Simulation summary

Hf2TiGeO8 (I-4) | r²SCAN | cell volume per atom 10.5 Å³/atom
tetragonal IrPdIn₂ (P4/mmm) | r²SCAN | cell volume per atom 17.1 Å³/atom
ZnNi3O7 (R-3) | r²SCAN | cell volume per atom 10.0 Å³/atom
monoclinic ordered Ga₀.₅Al₁.₅Te₃ (Pm) | r²SCAN | cell volume per atom 32.6 Å³/atom
trigonal Sb₂Te (P3̄m1) | r²SCAN+D4 | cell volume per atom 30.1 Å³/atom
monoclinic GaNb₃S₆ (Cm) | HSE | cell volume per atom 19.2 Å³/atom
BaPd (P63/mmc) | r²SCAN | cell volume per atom 31.1 Å³/atom
monoclinic LaSeS (P2₁/c) | r²SCAN | cell volume per atom 24.6 Å³/atom
ZrMnCo4ZnSn (P4/mmm) | r²SCAN | cell volume per atom 13.8 Å³/atom
cubic Lu₃MgAs₃Te (I4̄3m) | r²SCAN | cell volume per atom 23.8 Å³/atom
In3Sn3RuSi2AsO8 (R3) | r²SCANh | cell volume per atom 16.0 Å³/atom
tetragonal TaOBr₃ (I4/mmm) | r²SCAN | cell volume per atom 35.0 Å³/atom
orthorhombic LaZn₃As₃ (Pnma) | HSEsol | cell volume per atom 20.8 Å³/atom; vs measured: volume = 21.41 Å³/atom (296 K, diffraction)
rhombohedral SrZnOTe (R3m) | rev-vdW-DF2 | cell volume per atom 23.4 Å³/atom
KBaBiUO7 (P21/m) | HSE | cell volume per atom 16.4 Å³/atom
Na3Li3As2 (Cmce) | r²SCAN | cell volume per atom 20.2 Å³/atom
trigonal Li₂NbN₂ (P3̄m1) | r²SCAN+D4 | cell volume per atom 9.2 Å³/atom
orthorhombic ordered ZnSb₀.₅As₀.₅ (Pca2₁) | r²SCAN | cell volume per atom 21.8 Å³/atom
Y4ZrRuRhN (C2) | r²SCAN | cell volume per atom 21.4 Å³/atom
rhombohedral Sr₁₁O₉ (R3̄m) | r²SCAN+rVV10 | cell volume per atom 19.8 Å³/atom
rhombohedral AgPa₃N₄S₂ (R3m) | r²SCAN | cell volume per atom 17.2 Å³/atom
triclinic Cd₃Sb₂O₈ (P1̄) | r²SCAN | cell volume per atom 13.0 Å³/atom
L10 NiCu (P4/mmm) | r²SCAN | cell volume per atom 10.9 Å³/atom
AgCrVO3F3 (Pnma) | r²SCAN+U | cell volume per atom 12.6 Å³/atom